DFT results

PBE0@PBE predicts that LiAsO3 in R3m has a calculated smallest direct gap of 3.528 eV.
PET-OMat-S (machine-learned potential) predicts that VNb4N5 in R-3m, #166 has a bulk elastic modulus of 276 GPa.
vdW-DF2 predicts that AgH4AsO4 in P2/m has a directionally averaged hole effective mass (harmonic mean) of 1.445 m0.
PBEsol gives Nb3Zr in Cmmm, #65 (-2.4% biaxial strain in the (001) plane) a density of electronic states g(E) within roughly 0.2 eV on either side of the Fermi level of 1.536 states/eV per atom, a mean Fermi speed of 3.595 10⁵ m/s, an elastic strain energy of 7.211 meV/atom and an average in-plane stress (tensile positive) of -3.013 GPa.
PBE predicts that Na4Au2SbAs in Amm2 (+0.75% biaxial strain in the (100) plane) (remark: doubtful) has an average electron effective mass of 0.13 m0.
MACE-MPA-0 (machine-learned potential) predicts that Sn2PbSrO6 in I-42m, #121 has a lowest zone-center optical phonon frequency (negative if imaginary) of -96.92 cm⁻¹.
rSCAN gives Al4PAs2Sb in Pmm2, #25 (+0.8% uniaxial strain along [100]) an elastic strain energy of 0.522 meV/atom and a uniaxial stress (+ tensile, − compressive) of 0.889 GPa.
In experiments on HfS2 (hexagonal, P-3m1), the density is 6.03 g/cm³ (theoretical density). PBE+D3(BJ) predicts that HfS2 in I-42d, #122 has a crystallographic density D_x of 4.942 g/cm^3, an average nearest-neighbor distance ⟨d_NN⟩ of 2.395 Å, an a of 5.492 Å, a cell parameter along the c axis of 10.81 Å and a min. NN distance for Hf of 2.395 Å.
PET-OMat-S (machine-learned potential) predicts that TaFe2B4 in Immm (remark: without LO-TO splitting) has a highest phonon wavenumber at q = 0 (without LO–TO splitting) of 810 cm⁻¹.
rev-vdW-DF2 gives SiGe in Pmm2, #25 (+3% biaxial strain in the (001) plane) a V/N of 22.7 Å^3/atom.
PBE+U gives CrTl2LiF6 in Fm-3m, #225 an enthalpy of formation of -2.70 eV/atom.
As measured, unstrained TiZrBa2O6 (alloy, Pm-3m) has a band gap of 3.3 eV (diffuse reflectance). LAK gives TiZrBa2O6 in P4/mmm, #123 (-4.5% biaxial strain in the (001) plane, other dimensions held) a calculated band gap of 2.55 eV.
PBE gives Sb2Ga2N3As in Cm, #8 a crystallographic density D_x of 5.160 g/cm^3, an average nearest-neighbor distance ⟨d_NN⟩ of 2.060 Å, an a of 15.20 Å, a unit-cell parameter b of 3.387 Å, a cell parameter along the c axis of 6.298 Å and a β (conventional cell) of 97.04 degrees.
rigid-ion Morse (force field) gives MgZn2O3 in P3m1 (at 6 GPa) a V/N of 11.4 Å^3/atom.
PBEsol predicts that ZnMgO2 in C2/m, #12 has an a of 9.951 Å, a unit-cell parameter b of 3.002 Å, a cell parameter along the c axis of 5.183 Å, a crystallographic density D_x of 5.301 g/cm^3, an average nearest-neighbor distance ⟨d_NN⟩ of 2.108 Å and a β (conventional cell) of 99.99 degrees.
PBEsol predicts that Mg3PAs in Pmm2, #25 (+2% biaxial strain in the (001) plane) has a maximum first-shell bond length around phosphorus of 2.669 Å and a perpendicular strain ε_⊥ along the (001) normal of -1.118 %.
As measured, unstrained AlN (hexagonal, P63mc) has a density of 3.26 g/cm³ (theoretical). PBE predicts that layered hexagonal AlN in P63/mmc (+2.4% uniaxial strain along [0001]) has an a of 3.294 Å, a cell parameter along the c axis of 4.288 Å, a crystallographic density D_x of 3.380 g/cm^3, an average nearest-neighbor distance ⟨d_NN⟩ of 1.902 Å, a shortest N–neighbor distance in the first coordination shell of 1.902 Å and a maximum first-shell bond length around nitrogen of 2.144 Å.
PBE+D3(BJ) predicts that WMoS3Se in Pm has a calculated smallest direct gap of 1.192 eV.
MACE-MPA-0 (machine-learned potential) predicts that AuZnAl in F-43m has a lowest zone-center optical phonon frequency (negative if imaginary) of 145.0 cm⁻¹.
Stillinger-Weber (force field) gives Cd3S2Te in P3m1 a G_H of 30.13 GPa, a modulus of elasticity (Hill average) of 76.02 GPa, an elastic constant C11 of 92.76 GPa, an elastic constant C12 of 32.50 GPa, an elastic constant C13 of 31.18 GPa and an elastic constant C33 of 103.1 GPa.
SCAN predicts that Si3CGe2 in P3m1, #156 (+2.25% biaxial strain in the (0001) plane) (remark: doubtful) has a density of electronic states g(E) within roughly 0.2 eV on either side of the Fermi level of 0.066 states/eV per atom.
LDA+U gives TiZrPb2O6 in Cm, #8 a directionally averaged hole effective mass (harmonic mean) of 0.527 m0.
LDA gives Fe2Ni4GeSi in P4/mmm (-1% biaxial strain in the (001) plane) a perpendicular strain ε_⊥ along the (001) normal of 1.243 %.
r2SCAN predicts that Ru6NbTa in P4/mmm, #123 (-0.75% uniaxial strain along [100]) (remark: doubtful) has an elastic strain energy of 0.731 meV/atom.